Calculated properties

Compound, Space group, Case, lab value, Functional, Remark, Result
TaCu₃Te₃Se, "R3m, No. 160", +2.4% biaxial strain in the (10-10) plane, -, PET-OMat-S+D3(BJ) (machine-learned potential), -, E(ε) − E(0) 5.842 meV/atom; mean in-plane normal stress in the tension-positive convention 1.510 GPa
SnHfSiO6, P2, at 1.5 GPa, -, SevenNet-l3i5 (machine-learned potential), -, average volume per atom 20.0 Å³/atom
rock-salt GeSe, "Fm3̄m, No. 225", -, GeSe (Pnma): volume 22.91 Å³/atom (diffraction), AM05, -, average volume per atom 22.5 Å³/atom
Si-XII, -, at 2.5 GPa, -, GGA-PBE, -, relative volume change -2.905 %
ordered ZnS₀.₅Te₀.₅, "P3m1, No. 156", +2.25% shear strain between [1-100] and [11-20], -, RPBE+D3, -, average electron effective mass 0.12 m_0
Ge₂ZrTiO₆, "I4mm, No. 107", at 10 GPa, -, GGA-PBEsol, -, average volume per atom 11.9 Å³/atom
ordered Mg₀.₂₅Zn₀.₇₅O, "Pm, No. 6", -, -, GGA-PBE, -, shortest O–neighbor distance in the first coordination shell 1.980 Å; first-shell O bond distance (max.) 2.018 Å
SnAl₂Mg₃O₈, "Cm, No. 8", -, -, MACE-MPA-0 (machine-learned potential), -, heat of formation -2.72 eV atom⁻¹
AgCoFe₂, "Pmmm, No. 47", -, -, GGA-PBEsol, -, average volume per atom 12.5 Å³/atom
W2MoS6, -, "sheet, +2.4% uniaxial strain in its plane, at right angles to a shortest lattice vector", -, GGA-PBE, -, IP 5.79 eV
B2 AlNi, -, -, melting point 1955 K (differential thermal analysis), r²SCAN, -, electronic DOS in a window of about ±0.2 eV centered on the Fermi energy 0.396 states/eV per atom; mean Fermi speed 7.630 10⁵ m/s; temperature of fusion (T_fus) 2046 K
MgO, Fm-3m, -, band gap 7.8 eV, GW (G0W0@PBEsol), -, calculated band gap E_g 7.37 eV
Sn₂InLiO₆, "Pmm2, No. 25", -, -, GGA-PBEsol, -, average electron effective mass 0.21 m_0
Ga₂Ta₃, "P4/mbm, No. 127", +1% biaxial strain in the (110) plane, -, GGA-PBE, -, strain perpendicular to the (110) plane -0.745 %
hexagonal TiBaO₃, "P6₃/mmc, No. 194", +2% uniaxial strain along [0001], -, GGA-PBE, -, strain averaged over the two transverse directions -0.429 %
CuAu-ordered GaP₀.₅As₀.₅, -, -, -, GGA-PBE, -, average electron effective mass 0.05 m_0
Ta₂SrLi₂Se₇, "I4/mmm, No. 139", -, -, GGA-PBEsol, -, heat of formation -0.88 eV atom⁻¹
SnCdO₂, "P4mm, No. 99", at 3 GPa, -, HSE06@PBE, -, calculated band gap E_g 0.79 eV
HfWO5, Pmn21, -, -, GGA-PBE, -, heat of formation -2.71 eV atom⁻¹
Na₂S, "P6₃/mmc, No. 194", at 8 GPa, -, GGA-PBE, -, relative volume change -17.77 %
AlGa₂LuO₆, "R3, No. 146", R3 order with 54% unlike pairs, -, PBE+D3, doubtful: it includes the strain energy of another functional's geometry, energy measured from that of the R3 ordering with an unlike-pair fraction of 46% 2.343 meV/atom
NaLaZn2Cd2P4, Pm, -, -, GGA-PBEsol, -, average volume per atom 20.8 Å³/atom
Pb₅C₄Ge, "R3m, No. 160", at 1.5 GPa, -, DFT-LDA, -, a 3.773 Å; lattice parameter c 48.32 Å; mass per unit volume 9.673 g/cm3; mean nearest-neighbor separation 2.302 Å; shortest C–neighbor distance in the first coordination shell 2.237 Å; first-shell C bond distance (max.) 2.302 Å
MgZnSe2, P3m1, +1.5% uniaxial strain along [11-20], -, PET-OMat-S+D3(BJ) (machine-learned potential), -, E(ε) − E(0) 0.912 meV/atom; tension-positive uniaxial stress 0.794 GPa